Formula; Space group; Case; Theory; Remark; Result; experiment
aluminium monosulfide; R-3m, rhombohedral; -; rev-vdW-DF2; doubtful: two programs disagree under rev-vdW-DF2; κ_ph ∥ c at 300 K 2.740 W m-1 K-1; -
Ga2Al3P2Bi3; R3m, rhombohedral; -; DFT (r2SCAN); doubtful; κ_ph ∥ c at 300 K 7.712 W m-1 K-1; -
CuGa2AsTe2; I-4m2, tetragonal; -; DFT (PBEsol); doubtful; κ_ph ∥ c at 300 K 10.55 W m-1 K-1; -
tungstenite (tungsten(IV) sulfide); P6_3/mmc, hexagonal; +2.25% axial strain in the [11-20] direction; r2SCAN+D3(BJ); doubtful: two programs disagree under rev-vdW-DF2; κ_ph ∥ c at 300 K 3.497 W m-1 K-1; unstrained WS2 (P63/mmc): thermal conductivity = 1.7 W/(m K) (along c, 295 K)
LiYOS; P4/nmm, tetragonal; -; DFT (PBEsol); doubtful: two programs disagree under PBEsol; κ_ph ∥ c at 300 K 3.829 W m-1 K-1; -
ZrSnO4; I-4m2, tetragonal; (001) in-plane biaxial strain of +2.4%; DFT (r2SCAN); doubtful: two programs disagree under PBEsol; κ_ph ∥ c at 300 K 12.61 W m-1 K-1; -
In2Al2AsBi3; R3m, rhombohedral; -; DFT (PBEsol); "doubtful; metallic, and in good metals electrons carry most of the heat; the lattice part leaves out scattering by electrons, so may be too high"; κ_ph ∥ c at 300 K 1.645 W m-1 K-1; -
ordered Cd0.75Zn0.25Se0.25Te0.75; R3m, rhombohedral; -; DFT (PBEsol); doubtful; κ_ph ∥ c at 300 K 3.127 W m-1 K-1; -
MgHg2Te3; P3m1, trigonal; -; DFT (PBEsol); doubtful; κ_ph ∥ c at 300 K 1.314 W m-1 K-1; -
ZnGeO3; R32; -; DFT (r2SCAN); doubtful; κ_ph ∥ c at 300 K 9.689 W m-1 K-1; -
ordered In0.4Al0.6N; R3m, rhombohedral; -; DFT (PBEsol); doubtful; κ_ph ∥ c at 300 K 33.35 W m-1 K-1; -
ZnAl2SnN4; I-4, tetragonal; -; DFT (r2SCAN); doubtful; κ_ph ∥ c at 300 K 51.65 W m-1 K-1; -
AlBN2; P-4m2; +2% biaxial strain in the (001) plane; DFT (PBEsol); doubtful: two programs disagree under PBEsol; κ_ph ∥ c at 300 K 63.68 W m-1 K-1; -
MgZnSn2As4; I-4; -; DFT (PBEsol); doubtful; κ_ph ∥ c at 300 K 9.607 W m-1 K-1; -
chalcopyrite AgGaS2; I-42d; -; DFT (PBEsol); doubtful: two programs disagree under PBEsol; "κ_ph ∥ c at 300 K 1.544 W m-1 K-1; mean κ_lat of the monoisotopic crystal at T = 300 K 1.716 W m-1 K-1"; thermal conductivity = 1.4 W/(m K) (along c, 293 K)
ordered Ge0.5Si0.5C; P-6m2, hexagonal; +1.5% axial strain in the [1-100] direction; r2SCAN+D3(BJ); doubtful: two programs disagree under rev-vdW-DF2; κ_ph ∥ c at 300 K 2.248 W m-1 K-1; -